First-principles data

Cr4Al11 [P-1, No. 2], at 8 GPa; r2SCAN meta-GGA (remark: doubtful: the cells may differ in a second way, such as a distortion that only some of them made, so their differences needn't come from the stated change); longest distance from Cr to its first shell of neighbours 2.842 Å; change in volume -7.305 %
Cu3SbTe4 [I-42m, No. 121]; SOGGA; density of states within about 0.2 eV of the Fermi level 0.360 states/eV per atom
W2N [P-31m]; OFR2; density of states within about 0.2 eV of the Fermi level 0.543 states/eV per atom
In3Al2B3P8 [P222, No. 16], -1% biaxial strain in the (010) plane; r2SCAN meta-GGA; lattice constant a 5.166 Å; lattice constant b 5.309 Å; lattice constant c 10.70 Å; density 3.842 g/cm³; mean distance to the nearest neighbour 2.169 Å; shortest distance from P to its first shell of neighbours 1.999 Å
LuCuBi2 [P4/nmm, No. 129], on the lattice of LuCuSb2; r2SCAN meta-GGA; density of states within about 0.2 eV of the Fermi level 0.248 states/eV per atom
MnFePtCo [Imm2]; DFT-LDA; density of states within about 0.4 eV of the Fermi level 1.404 states/eV per atom; largest spin moment on one atom 2.337 μB
PNO2Br6 [C2/m, No. 12]; r2SCAN+D3(BJ) (remark: doubtful: it includes the strain energy of another functional's geometry); formation energy -0.23 eV/atom
LaYAl2O6 [P-3m1, No. 164]; HSE06 hybrid DFT; volume 12.6 Å³/atom
Sc2V2AsP3O16 [Cm, No. 8], spins ferromagnetic; HSE06 hybrid DFT; largest spin moment on one atom 1.874 μB
Ba5Zn6 [P-6m2, No. 187]; SCAN+rVV10; density of states within about 0.4 eV of the Fermi level 0.794 states/eV per atom
RuCo2CuAl4 [I4/mmm, No. 139], +1.5% biaxial strain in the (001) plane; DFT (PBEsol); volume 12.3 Å³/atom
SrPtZnAs2 [I-4m2, No. 119]; r2SCAN meta-GGA; volume 20.7 Å³/atom
NbCu2 [P6/mmm, No. 191]; BLYP; lowest optical phonon at the zone centre (negative if imaginary) 73.76 cm⁻¹
Sb8S9 [R-3m, No. 166], -1.6% uniaxial strain along [1-100]; rev-vdW-DF2; energy relative to the unstrained cell 1.358 meV/atom; uniaxial stress, positive in tension -1.053 GPa
Ga5PAs3Sb [Imm2, No. 44]; DFT (PBEsol); transverse speed of sound in a polycrystal 2.824 km/s; elastic Debye temperature 327.0 K
Ti4ZrSiN2 [P-6m2]; WC (remark: doubtful: it includes the strain energy of another functional's geometry); formation energy -1.17 eV/atom
Sr2MnN2O8 [C2/m]; r2SCAN meta-GGA; largest spin moment on one atom 4.486 μB
1T-Gd2CCl2; rVV10; lattice constant a 3.781 Å; lattice constant c 9.188 Å; density 5.800 g/cm³; mean distance to the nearest neighbour 2.672 Å [measured: a = 3.763, c = 9.459 Å (diffraction)]
Al2SSeTe [Cm, No. 8]; vdW-DF2; hole mass (harmonic mean over directions) 0.837 m_e; shear modulus (Hill average) 17.64 GPa; Young's modulus (Hill average) 43.73 GPa; Poisson's ratio (Hill average) 0.239; longitudinal speed of sound in a polycrystal 3.902 km/s
Au2CdZn [P4/mmm], started as Cmmm; vdW-DF3-opt2 (remark: doubtful: it includes the strain energy of another functional's geometry); formation energy -0.15 eV/atom
Ti3Pd2PtIn3 [P-62m, No. 189], +1.2% uniaxial strain along [0001]; HSE06 hybrid DFT; theoretical band gap 0.00 eV
C2H18CdN2O12S2 [P-1, No. 2], -0.8% biaxial strain in the (001) plane; rVV10; energy relative to the unstrained cell 0.289 meV/atom; mean in-plane stress, positive in tension -0.623 GPa
CsGeBi [P63mc]; PET-OMat-S (machine-learned potential); lowest optical phonon at the zone centre (negative if imaginary) 25.41 cm⁻¹
HfAlGe [Cmcm, No. 63]; SOGGA; volume 17.3 Å³/atom